With HSE06, we obtain for the (010) surface of monoclinic strontium yttrium tantalate (Sr2YTaO6) [P2_1/c, monoclinic] (5.9 Å slab) a theoretical electronic band gap of 4.35 eV. When bulk Sr2YTaO6 (P21/c) is measured, the optical gap is 4.7 eV (at room temperature, from the onset of optical absorption).
Calculations on tetragonal LiRbCl2 [P4/nmm, tetragonal] with PET-MAD-S 1.6 (machine-learned potential) yield a formation energy from the elements of -2.17 eV atom⁻¹.
With HSE06+D3, we obtain for a 2D sheet of rhombohedral strontium dithionate (SrS2O6) [R3, rhombohedral] (3-layer-thick film) an average distance from each atom to its closest neighbor of 1.562 angstrom, a thickness d from the bottommost to the topmost atom of 14.37 angstrom and an average layer-to-layer distance of 5.762 angstrom.
With PET-MAD-S 1.6 (machine-learned potential), we obtain for orthorhombic GaAlBaSe4 [Ama2, orthorhombic] a formation energy from the elements of -1.42 eV atom⁻¹.
With MVS, we obtain for a S substitutional on N (S_{N}) (next to 1 Ge and 2 Si) in orthorhombic GeSiN2O [Pmm2, orthorhombic] (1 out of 16) a M_tot per cell of 1.001 μB and a maximum site-projected spin moment of 0.367 μB.
Calculations on a (001)-oriented film of PdYMg (thickness t ≈ 13 Å (ordered-cell indices)) with HSE06 yield a density of states N(E) averaged over approximately E_F ± 0.2 eV of 0.624 states/eV per atom.
With SevenNet-0 (machine-learned potential), we obtain for FeNiPt5 [Imm2] a V/N of 14.3 Å^3/atom.
With MACE-MPA-0+D3(BJ) (machine-learned potential), we obtain for a sheet of ZrTeSe4 [C2/m] (1 layer) a formation energy from the elements of -0.55 eV atom⁻¹.
Calculations on Ag2AuVTe4 [P-42m] with DSH yield a median optical transition energy of 4.693 eV.
Calculations on a neutral Ti-on-Zr antisite (Ti_{Zr}) in monoclinic TiZrSe4 [C2/m, monoclinic] (36-atom supercell) with r²SCAN (remark: doubtful: the average over energy may be far from the value at the Fermi level itself, and can even change the other way) yield a density of states N(E) averaged over approximately E_F ± 0.4 eV of 0.195 states/eV per atom.
Calculations on a neutral Zr vacancy (V_{Zr}) (next to 3 Se and 3 Te) in trigonal PtZrSe2Te2 [P3m1, trigonal] (36-atom supercell) with N12 yield a density of states N(E) averaged over approximately E_F ± 0.4 eV of 0.353 states/eV per atom.
Calculations on a neutral Ge vacancy (V_{Ge}) in trigonal Mo3Ti3Ge2Si [P31m, trigonal] (27-atom cell, chemical potentials of the pure elements) with GGA-PBEsol yield an E_form of 3.33 eV.
Calculations on tetragonal CrZrB (001) [P4/nmm, tetragonal] (20.1 Å slab) with SCAN+rVV10 yield an E_vac − E_F of 3.78 eV.
With MACE-MPA-0+D3(BJ) (machine-learned potential), we obtain for monoclinic HgK2Te2 (010) [C2/m, monoclinic] (7.0 Å slab) an E_surf of 0.25 J m⁻².
Calculations on Ca2Cu8SbAs3 [Amm2] with PET-OMat-S (machine-learned potential) yield a G_Hill of 30.50 GPa, a Hill Young's modulus E_H of 81.76 GPa, a maximum zone-centre phonon frequency ω_max of the modelled cell of 220.0 cm-1, a mixing enthalpy with respect to P42/mnm CaCu4Sb2 and P42/mnm CaCu4As2 of 6.722 meV per atom, a polycrystalline Poisson's ratio ν (Hill average) of 0.340 and a longitudinal wave velocity of the polycrystalline aggregate of 4.330 km/s.
Calculations on Ba3LaO4 [C2/m] with LDA yield a density of states N(E) averaged over approximately E_F ± 0.2 eV of 0.230 states/eV per atom.
With PET-OMat-S (machine-learned potential), we obtain for hexagonal FeTiP [P-62m, hexagonal] a V/N of 12.2 Å^3/atom.
With r²SCAN, we obtain for Ag substituting for In in La3RuIn [R3c] (1 in 6) a unit-cell parameter a of 8.197 angstrom, a c-axis lattice parameter of 15.58 angstrom, an average nearest-neighbor distance at the doped site of 3.016 angstrom and a volumetric strain based on volume per atom of -0.882 %.
With GGA-PBEsol, we obtain for a Hf substitutional on Y (Hf_{Y}) in trigonal Al3AuY3Ge2 [P31m, trigonal] (1 out of 9) a substitution energy E_sub of 1.13 eV.
Calculations on a (11-20) film of Mn2ZnC (about 8 Å thick (on the ordered crystal's own axes), with Cr for the outermost Mn) with GGA-PBEsol yield an average distance from each atom to its closest neighbor of 2.053 angstrom, a thickness d from the bottommost to the topmost atom of 7.156 angstrom and a separation between a replacement atom and the closest atom in the rest of the thin film of 1.860 angstrom.
With AM05, we obtain for hexagonal ZnBa (11-20) [P6_3/mmc, hexagonal] (11.5 Å slab) a density of states N(E) averaged over approximately E_F ± 0.2 eV of 0.615 states/eV per atom.
With r²SCAN, we obtain for a Mn substitutional on Li (Mn_{Li}) in cubic dilithium oxide (Li2O) [Fm-3m, cubic] (1 out of 32) a maximum site-projected spin moment of 3.680 μB.
Calculations on a neutral Pd-on-Cr antisite (Pd_{Cr}) in tetragonal SnPd6Cr [P4/mmm, tetragonal] (32-atom supercell) with mBEEF yield a density of states N(E) averaged over approximately E_F ± 0.4 eV of 0.928 states/eV per atom, a near-E_F spin polarization of 21.81 %, a M_tot per cell of 10.48 μB and a maximum site-projected spin moment of 3.553 μB.
Calculations on a 2D sheet of trigonal Zr2SeTe3 [P-3m1, trigonal] (3-layer-thick film) with LDA yield an E_vac − E_F of 5.25 eV.
Calculations on an Au substitutional on Pd (Au_{Pd}) (next to 6 Pd, 1 Pt and 5 Sb) in monoclinic Pd3PtSb [C2/m, monoclinic] (1 out of 18) with r²SCAN yield a density of states N(E) averaged over approximately E_F ± 0.4 eV of 0.585 states/eV per atom.
Calculations on orthorhombic MoTaSe4 [Pmma, orthorhombic] with HSE06+D3(BJ) yield a theoretical electronic band gap of 0.00 eV.
With vdW-DF2, we obtain for trigonal HfZnN2 (11-20) [P3m1, trigonal] (9.7 Å slab) an E_vac − E_VBM of 4.44 eV.
With r²SCAN, we obtain for a neutral Pt vacancy (V_{Pt}) (site 3 of 3) in orthorhombic Zn6AgPt5 [Cmmm, orthorhombic] (36-atom supercell) a density of states N(E) averaged over approximately E_F ± 0.4 eV of 0.218 states/eV per atom.
Calculations on rhombohedral SiSbTe3 [R-3, rhombohedral] with rVV10 (remark: without LO-TO splitting) yield a highest-frequency Γ mode without LO–TO splitting of 467 cm-1.
With LDA, we obtain for a Bi substitutional on Ge (Bi_{Ge}) in L12 Ni3Ge [Pm-3m, cubic] (1 out of 8) a density of states N(E) averaged over approximately E_F ± 0.4 eV of 0.654 states/eV per atom.
With HISS, we obtain for the (010) surface of InAl4P2As3 [Cm] (4.0 Å film) an E_vac − E_VBM of 6.44 eV.
With MVS, we obtain for Au substituting for Be in orthorhombic BeSiN2 [Pna21] (1 in 8) a M_tot per cell of 0.998 μB and a maximum site-projected spin moment of 0.474 μB.